Computed values

Sn2PtSe6 (P-3m1), +2.4% uniaxial strain along [11-20]
functional: PBE+D3(BJ)
average volume per atom: 23.5 Å3/atom

tetragonal AlNi6Pd (No. 123), under biaxial strain of -1.6% in the (001) plane
functional: PBEsol
average volume per atom: 11.1 Å3/atom

orthorhombic AgLi2Sb (No. 63), under biaxial strain of +0.8% in the (001) plane
functional: r²SCAN
average volume per atom: 21.0 Å3/atom
expt.: unstrained AgLi2Sb (F-43m): volume = 17.83 Å³/atom (diffraction)

rhombohedral CoMgO2 (No. 166)
functional: PBEsol
average volume per atom: 9.2 Å3/atom

hexagonal MoW5N6 (No. 187), pressurized to 20 GPa
functional: PET-OMAD-S (machine-learned potential)
average volume per atom: 9.6 Å3/atom

Ga5AlN5P (P3m1)
functional: LDA
average volume per atom: 12.5 Å3/atom

trigonal Nb3SnPb2O9 (No. 164), under biaxial strain of -0.8% in the (0001) plane
functional: r²SCAN
average volume per atom: 13.3 Å3/atom

orthorhombic AlB3As4 (No. 44)
functional: rev-vdW-DF2
average volume per atom: 16.1 Å3/atom

monoclinic Pt3HfSi4 (No. 6), [100] axis strained uniaxially by +2.4%
functional: PET-MAD-S 1.6 (machine-learned potential)
average volume per atom: 16.1 Å3/atom

trigonal HfSi4C5 (No. 156)
functional: PBE
average volume per atom: 11.6 Å3/atom

B1 ZnO, under biaxial strain of +1% in the (111) plane
functional: rigid-ion Morse (force field)
average volume per atom: 9.2 Å3/atom
expt.: unstrained ZnO (P63mc): volume = 11.90 Å³/atom (293 K, diffraction)

tetragonal WSiC2 (No. 122), under biaxial strain of +2% in the (001) plane
functional: PBEsol
average volume per atom: 11.7 Å3/atom